* Ti3C2Si (space group P63/mmc): LDA density of states within about 0.4 eV of the Fermi level 0.305 states/eV per atom
* BiZnBa2Sb (space group Ima2): LDA (remark: doubtful: the gap is so narrow that the bands may be inverted) hole mass (harmonic mean over directions) 0.206 m_e
* TiTa6 (space group R-3), +1.5% biaxial strain in the (0001) plane: PBEsol volume 17.7 Å³ per atom
* VO2, sheet: PBEsol density of states within about 0.2 eV of the Fermi level 0.555 states/eV per atom, spin polarisation near the Fermi level -59.42 %, largest spin moment on one atom 0.519 μB
* NiAuMnGe (space group F-43m): PBE magnetic moment 1.02 μB per atom
* Zn4ZrSb2As2 (space group P4/mmm), +1.5% biaxial strain in the (001) plane: PBEsol strain normal to the (001) plane -0.789 %
* double perovskite FeCrLa2O6 (space group R-3), [1-100] axis strained uniaxially by +1.5%: PBEsol volume 11.7 Å³ per atom
* HgO (mercury monoxide) (space group P6_3mc): PET-OMAD-S (machine-learned potential) (remark: doubtful: it relaxed to a cell whose proportions differ from the given one's by over 8%) volume 16.6 Å³ per atom; vs measured: HgO (Imm2): volume 16.13 Å³/atom (diffraction)
* MnNbP (space group Pnma), [010] axis strained uniaxially by -1%: PBE volume 13.1 Å³ per atom
* Ca2Mn3Ni9As7 (space group P-6): PBE volume 14.2 Å³ per atom
* antifluorite dimagnesium germanide: PBE Poisson's ratio (Hill average) 0.173, longitudinal speed of sound in a polycrystal 5.907 km/s, transverse speed of sound in a polycrystal 3.715 km/s, elastic Debye temperature 433.9 K; vs measured: Debye temperature 492 K (single crystal, from elastic constants)
* VTaO5 (space group P2_1/m), at 1.5 gigapascals: r²SCAN+rVV10 (remark: doubtful) electron effective mass 3.02 electron masses
* PbCs2GeI6 (space group Fm-3m): r2SCAN lowest optical phonon at the zone centre (negative if imaginary) -28.84 cm⁻¹
* NbTaC2 (space group P4/mmm): PBE (remark: without LO-TO splitting) highest zone-center phonon 593 cm⁻¹
* Cr2MnP3 (space group Pm): PBE lattice constant a 5.314 Å, lattice constant b 3.077 Å, lattice constant c 17.89 Å, β of the conventional cell 90.00 °
* SnPtHf (space group F-43m), constrained to the TiPtSn lattice: r2SCAN electron effective mass 0.74 electron masses
* AuPd (space group Pm-3m): r2SCAN (remark: doubtful: it includes the strain energy of another functional's geometry) formation energy -0.06 eV per atom
* wurtzite GaSb (space group P63mc): LDA (remark: without LO-TO splitting) highest zone-center phonon 231 cm⁻¹; vs measured: GaSb (zinc blende, F-43m): highest zone-centre phonon 225.6 cm⁻¹ (Raman scattering)
* ordered Ba0.5Ca0.5TiO3 (space group Fm-3m), -0.75% equibiaxial strain in (111): vdW-DF-cx (remark: doubtful: the result may have an error that comes from the set-up or the analysis) electron effective mass 0.57 electron masses
* ordered In0.75Ga0.25S (space group P3m1): PBE+D3(BJ) electron effective mass 0.15 electron masses
* AlBN2 (space group P-6m2): GW (G₀W₀@PBE) computed band gap 4.21 eV
* AuScGe (space group P6_3mc): rSCAN (remark: doubtful) density of states within about 0.2 eV of the Fermi level 0.138 states/eV per atom
* Co3PdSi4 (space group R3), +0.5% uniaxial strain along [0001]: PBE lattice constant a 6.379 Å, lattice constant c 7.997 Å, density 6.992 g/cm³, mean distance to the nearest neighbour 2.349 Å, shortest distance from Co to its first shell of neighbours 2.336 Å, longest distance from Co to its first shell of neighbours 2.831 Å
* TiSi2N4 (space group R3m): HSE06 computed band gap 2.92 eV